DFT results

- TiSiC2 (#115), +2% uniaxial deformation along [001]: MACE-MPA-0 (machine-learned potential) (remark: without LO-TO splitting) highest optical phonon frequency at Γ 647 cm-1
- Zn3S2Te (#119), -0.5% uniaxial deformation along [001]: r2SCAN mean phonon thermal conductivity κph at a temperature of 300 K 12.40 W m-1 K-1, κL perpendicular to c at 300 K 14.23 W m-1 K-1, orientation-averaged phonon thermal conductivity at 300 K for isotopically pure material 13.05 W m-1 K-1
- Pb3Mg2S3Se2 (#166), (10-10)-plane biaxial strain: -2%: LDA volume per atom 22.3 Å³ per atom
- cubic CdS (#216), (110)-plane biaxial strain: -1%: r2SCAN (remark: without LO-TO splitting) highest optical phonon frequency at Γ 235 cm-1; vs experimental value: CdS (F-43m): highest zone-centre phonon 246 cm⁻¹ (film, 4.1 nm, 100 K, in situ resonant Raman)
- Lu2CaO4 (#227): PBEsol electron effective mass m* 0.39 m₀
- Ag2BaSe2 (#139): r²SCAN+D3(BJ)+SOC calculated electronic band gap 1.13 eV
- PbMgP2 (#122): GAM (remark: without LO-TO splitting) highest optical phonon frequency at Γ 332 cm-1
- SnAg2Au2Sb (#107): r2SCAN volume per atom 20.5 Å³ per atom
- Heusler Co2FeGe (#225), +2.4% strain along the [110] axis, no transverse cell relaxation: HSE06 magnetic moment 1.50 μB/atom; vs experimental value: unstrained Co2FeGe (Fm-3m): net moment 1.44 μB/atom
- AlGaIn2Sb4 (#160): PBE0+SOC calculated electronic band gap 0.76 eV
- AlB2N3 (#36), at p = 4 GPa: optB88-vdW volume per atom 7.3 Å³ per atom
- delta-WN (#187), shear strain of +1.5% between the [0001] and [1-100] directions: mBEEF near-Fermi-level density of states (DOS, window half-width ≈ 0.2 eV) 0.479 states/eV per atom, Fermi-surface average of vF 7.497 10⁵ m/s, E(ε) − E(0) 0.932 meV atom⁻¹, τ_shear 1.881 GPa
- ZnIn3AsTe4 (P1): PBEsol calculated minimum vertical band gap 0.621 eV
- GaCuSeS (#9): PET-OMat-S (machine-learned potential) vt (polycrystal) 2.526 km/s, Debye characteristic temperature from elastic data 305.5 K
- YScCu (I4mm): r2SCAN ρ_calc 4.853 g/cm3, average nearest-neighbor distance 2.842 angstrom, a-axis lattice constant 3.355 angstrom, unit cell dimension c 12.00 angstrom, mean Cu-site bond distance (CN = 12) 3.043 angstrom
- Zn2Ba3P4 (#12): PBEsol (remark: without LO-TO splitting) highest optical phonon frequency at Γ 415 cm-1
- Zn2Mg2SeTe3 (R3m), +2% uniaxial strain along [11-20]: GW (G₀W₀@r²SCAN) calculated electronic band gap 2.71 eV
- CIn4Cl6O (#160): rVV10 formation energy per atom -0.87 eV/atom
- HfZr2SnO8 (P-42m): PBEsol (remark: doubtful: two programs disagree under PBEsol) harmonic average of the effective mass of holes over crystal directions 3.669 m₀
- Zn4Cd2S3Te3 (#156): LAK electron effective mass m* 0.17 m₀
- Pb6S5Se (#164): r2SCAN (remark: doubtful) harmonic average of the effective mass of holes over crystal directions 0.148 m₀
- Ta3P5 (Cmcm), +3% biaxial strain in the (010) plane: HSE06 volume per atom 19.3 Å³ per atom
- NbGaO4 (#216): PBEsol bulk elastic modulus 91 GPa
- Pb3S2Se (#71): PET-MAD-S 1.6 (machine-learned potential) formation energy per atom -0.70 eV/atom